CaAuIn (Pnma): calculated and measured properties

### Volume
| source | value | notes |
|---|---|---|
| r²SCAN | 23.9 Å³/atom | calculated |
| GGA-PBEsol | 23.28 Å³/atom | calculated |
| r²SCAN+rVV10 | 23.5 Å³/atom | calculated |
| GGA-PBE | 24.58 Å³/atom | calculated |
| r²SCAN+D4 | 23.61 Å³/atom | calculated |
| PET-OMAD-S (machine-learned potential) | 23.25 Å³/atom | calculated |
| measured | 23.72 Å³/atom | diffraction |